Simulation summary

Task: estimate the DFT-PBEsol result for TiWCu in I4mm, #107.
Answer: crystallographic density Dx 11.39 g/cm^3, mean distance to the closest neighbouring atom 2.630 Å, unit-cell parameter a 3.185 Å, unit cell dimension c 8.487 Å and mean bond length between the Cu site and its 10 nearest neighbours 2.683 Å

Task: estimate the DFT-r2SCAN result for Zr5Si in Cmmm, #65.
Answer: crystallographic density Dx 6.387 g/cm^3, mean distance to the closest neighbouring atom 3.013 Å, unit-cell parameter a 4.309 Å, cell length b 13.35 Å, unit cell dimension c 4.378 Å and mean bond length between the Zr site and its 14 nearest neighbours 3.275 Å

Q: What does DFT-HSE06 give for InGa4P4Sb in Cm, #8?
A: The crystallographic density Dx is 4.630 g/cm^3, the mean distance to the closest neighbouring atom is 2.408 Å, the unit-cell parameter a is 13.33 Å, the cell length b is 4.013 Å, the unit cell dimension c is 9.832 Å and the ∠(a, c) of the conventional cell is 119.3 °.

Q: What does DFT-r2SCAN give for CoRh4Al5 in P4/m?
A: The crystallographic density Dx is 7.829 g/cm^3, the mean distance to the closest neighbouring atom is 2.527 Å, the unit-cell parameter a is 6.590 Å, the unit cell dimension c is 2.957 Å and the mean bond length between the Co site and its 8 nearest neighbours is 2.500 Å.

Q: What does DFT-r2SCAN give for TiGeO4 in P21212, #18?
A: The crystallographic density Dx is 5.278 g/cm^3, the mean distance to the closest neighbouring atom is 1.877 Å, the unit-cell parameter a is 4.441 Å, the cell length b is 4.817 Å, the unit cell dimension c is 5.426 Å and the mean bond length between the Ti site and its 6 nearest neighbours is 1.961 Å.

Q: What does DFT-r2SCAN give for AuPbAs in R3m?
A: The crystallographic density Dx is 8.250 g/cm^3, the mean distance to the closest neighbouring atom is 2.494 Å, the unit-cell parameter a is 4.191 Å, the unit cell dimension c is 19.02 Å and the mean bond length between the Pb site and its 4 nearest neighbours is 2.715 Å.

Q: What does DFT-r2SCAN give for TaCuCo4 in F-43m, #216?
A: The crystallographic density Dx is 11.02 g/cm^3, the mean distance to the closest neighbouring atom is 2.472 Å, the unit-cell parameter a is 6.615 Å and the mean bond length between the Cu site and its 16 nearest neighbours is 2.773 Å.

Q: What does DFT-r2SCAN give for In5AsSb4 in R3m, #160?
A: The crystallographic density Dx is 5.571 g/cm^3, the mean distance to the closest neighbouring atom is 2.778 Å, the unit-cell parameter a is 4.577 Å, the unit cell dimension c is 56.01 Å and the mean bond length between the In site and its 4 nearest neighbours is 2.803 Å.

Q: What does DFT-r2SCAN give for MgCd3S4 in P-43m, #215?
A: The crystallographic density Dx is 4.121 g/cm^3, the mean distance to the closest neighbouring atom is 2.489 Å, the unit-cell parameter a is 5.822 Å, the mean bond length at the Mg site for 4-fold coordination is 2.456 Å and the mean bond length at the Cd site for 4-fold coordination is 2.544 Å.

Q: What does DFT-PBEsol give for LiAlSe2 in I4/mcm, #140?
A: The crystallographic density Dx is 3.893 g/cm^3, the mean distance to the closest neighbouring atom is 2.580 Å, the unit-cell parameter a is 7.252 Å, the unit cell dimension c is 6.225 Å and the mean bond length between the Li site and its 10 nearest neighbours is 3.090 Å.

Q: What does DFT-r2SCAN give for WRuCoPd in Pmmm, #47?
A: The crystallographic density Dx is 13.71 g/cm^3, the mean distance to the closest neighbouring atom is 2.631 Å, the unit-cell parameter a is 3.695 Å, the cell length b is 3.747 Å, the unit cell dimension c is 3.938 Å and the mean bond length between the Pd site and its 12 nearest neighbours is 2.683 Å.

Q: What does DFT-r2SCAN give for CrWMo2Pt8 in I4/mmm, #139?
A: The crystallographic density Dx is 18.28 g/cm^3, the mean distance to the closest neighbouring atom is 2.712 Å, the unit-cell parameter a is 3.896 Å, the unit cell dimension c is 23.80 Å, the mean bond length at the W site for 12-fold coordination is 2.713 Å and the mean bond length at the Cr site for 12-fold coordination is 2.713 Å.

Q: What does DFT-r2SCAN give for Ba4La2AlInO2 in I4/mmm, #139?
A: The crystallographic density Dx is 5.477 g/cm^3, the mean distance to the closest neighbouring atom is 2.859 Å, the unit-cell parameter a is 7.708 Å, the unit cell dimension c is 10.22 Å and the mean bond length between the Ba site and its 2 nearest neighbours is 2.725 Å.

Q: What does DFT-r2SCAN give for RuMoSi4C6 in P3m1?
A: The crystallographic density Dx is 4.777 g/cm^3, the mean distance to the closest neighbouring atom is 1.904 Å, the unit-cell parameter a is 3.099 Å, the unit cell dimension c is 15.94 Å and the mean bond length between the Ru site and its 4 nearest neighbours is 1.986 Å.

Task: estimate the r2SCAN+D3(BJ) result for TiSnPtS6 in P3m1, #156.
Answer: crystallographic density Dx 5.010 g/cm^3, mean distance to the closest neighbouring atom 2.458 Å, unit-cell parameter a 3.542 Å, unit cell dimension c 16.90 Å and mean bond length between the S site and its 3 nearest neighbours 2.458 Å

Task: estimate the HSE06+D3 result for In2Al2SSe3 in Cm, #8.
Answer: crystallographic density Dx 4.293 g/cm^3, mean distance to the closest neighbouring atom 2.433 Å, unit-cell parameter a 17.11 Å, cell length b 3.799 Å, unit cell dimension c 6.635 Å and ∠(a, c) of the conventional cell 97.55 °

Task: estimate the DFT-r2SCAN result for ScFeGa5 in P4/mmm.
Answer: crystallographic density Dx 6.716 g/cm^3, mean distance to the closest neighbouring atom 2.550 Å, unit-cell parameter a 4.109 Å, unit cell dimension c 6.580 Å and mean bond length between the Fe site and its 8 nearest neighbours 2.420 Å

Task: estimate the DFT-PBEsol result for TaW3C2N2 in P3m1.
Answer: crystallographic density Dx 15.76 g/cm^3, mean distance to the closest neighbouring atom 2.182 Å, unit-cell parameter a 2.880 Å, unit cell dimension c 11.51 Å and mean bond length between the W site and its 6 nearest neighbours 2.188 Å

Task: estimate the DFT-r2SCAN result for Nb4CuSn in I422, #97.
Answer: crystallographic density Dx 8.570 g/cm^3, mean distance to the closest neighbouring atom 2.685 Å, unit-cell parameter a 6.410 Å, unit cell dimension c 5.224 Å and mean bond length between the Sn site and its 10 nearest neighbours 2.737 Å

Task: estimate the DFT-r2SCAN result for ZnPbBiSb in Cc, #9.
Answer: crystallographic density Dx 7.267 g/cm^3, mean distance to the closest neighbouring atom 2.731 Å, unit-cell parameter a 9.165 Å, cell length b 9.174 Å, unit cell dimension c 7.981 Å and ∠(a, c) of the conventional cell 124.7 °

Q: What does DFT-r2SCAN give for W7Ir in Pm-3, #200?
A: The crystallographic density Dx is 19.44 g/cm^3, the mean distance to the closest neighbouring atom is 2.581 Å, the unit-cell parameter a is 5.018 Å and the average distance from the W site to its first coordination shell is 2.902 Å.

Task: estimate the DFT-r2SCAN result for α-Sn (under biaxial strain of -1% in the (110) plane).
Answer: crystallographic density Dx 5.647 g/cm^3, mean distance to the closest neighbouring atom 2.825 Å, smallest first-neighbour distance of tin 2.825 Å, maximum first-shell Sn–neighbour separation r_max 2.836 Å and out-of-plane strain ε⊥ for the (110) orientation 0.643 %
As measured, unstrained Sn (grey, diamond, Fd-3m) has a density of 5.75 g/cm³ (298 K).

Q: What does DFT-r2SCAN give for HfNb3Ti2N6 in P3m1, #156?
A: The crystallographic density Dx is 8.443 g/cm^3, the mean distance to the closest neighbouring atom is 2.175 Å, the unit-cell parameter a is 2.988 Å, the unit cell dimension c is 16.20 Å and the mean bond length between the Ti site and its 6 nearest neighbours is 2.159 Å.

Task: estimate the DFT-r2SCAN result for BaSr3Mg2P4 in Cm, #8.
Answer: crystallographic density Dx 3.408 g/cm^3, mean distance to the closest neighbouring atom 2.793 Å, unit-cell parameter a 16.30 Å, cell length b 4.353 Å, unit cell dimension c 7.869 Å and ∠(a, c) of the conventional cell 90.83 °

Task: estimate the DFT-r2SCAN result for ThCr2Si2-type LaCo2Si2 in I4/mmm.
Answer: crystallographic density Dx 6.481 g/cm^3, mean distance to the closest neighbouring atom 2.444 Å, unit-cell parameter a 3.938 Å, unit cell dimension c 10.34 Å and mean bond length between the Co site and its 4 nearest neighbours 2.269 Å
As measured, LaCo2Si2 (I4/mmm) has a = 4.018, c = 10.08 Å (diffraction).

Q: What does DFT-r2SCAN give for CsNaAuBi in Ama2, #40?
A: The crystallographic density Dx is 5.969 g/cm^3, the mean distance to the closest neighbouring atom is 3.053 Å, the unit-cell parameter a is 6.290 Å, the cell length b is 7.756 Å, the unit cell dimension c is 12.81 Å and the mean bond length between the Na site and its 2 nearest neighbours is 3.057 Å.

Q: What does r2SCAN+rVV10 give for SnCd3Se2Te2 in R3m, #160?
A: The crystallographic density Dx is 6.947 g/cm^3, the mean distance to the closest neighbouring atom is 2.929 Å, the unit-cell parameter a is 4.197 Å, the unit cell dimension c is 40.86 Å and the average distance from the Cd site to its first coordination shell is 2.934 Å.

Q: What does DFT-r2SCAN give for RhCu2In in P4/mmm, #123?
A: The crystallographic density Dx is 10.10 g/cm^3, the mean distance to the closest neighbouring atom is 2.684 Å, the unit-cell parameter a is 3.796 Å, the unit cell dimension c is 3.935 Å and the mean bond length between the Rh site and its 12 nearest neighbours is 2.717 Å.

Task: estimate the DFT-r2SCAN result for Rb2Li2Cd2SeS3 in C2, #5.
Answer: crystallographic density Dx 3.868 g/cm^3, mean distance to the closest neighbouring atom 2.761 Å, unit-cell parameter a 5.987 Å, cell length b 14.01 Å, unit cell dimension c 5.988 Å and ∠(a, c) of the conventional cell 90.23 °

Q: What does DFT-r2SCAN give for Ga4AlPN3Sb in Cm, #8?
A: The crystallographic density Dx is 5.390 g/cm^3, the mean distance to the closest neighbouring atom is 2.065 Å, the unit-cell parameter a is 18.38 Å, the cell length b is 3.463 Å, the unit cell dimension c is 5.031 Å and the ∠(a, c) of the conventional cell is 105.6 °.

Task: estimate the DFT-r2SCAN result for SnZnO2 in I41/amd, #141.
Answer: crystallographic density Dx 6.715 g/cm^3, unit-cell parameter a 4.865 Å, unit cell dimension c 9.032 Å and mean bond length between the Sn site and its 6 nearest neighbours 2.489 Å

Q: What does DFT-r2SCAN give for AgAl2AsSe2 in I-4m2, #119?
A: The crystallographic density Dx is 4.534 g/cm^3, the mean distance to the closest neighbouring atom is 2.467 Å, the unit-cell parameter a is 3.978 Å, the unit cell dimension c is 18.27 Å and the mean bond length between the Al site and its 4 nearest neighbours is 2.435 Å.